Computed values

Crystal	Space group	Case	Method	Remark	Calculated electronic band gap [eV]	measured
ZnV2O6 (zinc metavanadate)	C2	(001) biaxial strain, ε_∥ = +2.4%, ε_⊥ = 0	PBE0	doubtful: this method may have relaxed the cell to another structure than the given one	4.74	unstrained ZnV2O6 (C2/m): band gap 2.09 eV (powder, diffuse reflectance)
NbWMo2Ge8	Pmmm	-1% uniaxial strain along [100]	r2SCAN meta-GGA	-	0.00	-
Cu2CoSnSe4 (copper cobalt tin selenide)	C2	(001) biaxial strain, ε_∥ = +3%, ε_⊥ = 0	GGA-PBEsol	-	0.00	-
SiHfO4	Cmmm	-	HSE06 hybrid DFT	-	3.56	SiHfO4 (amorphous): band gap 6.0 eV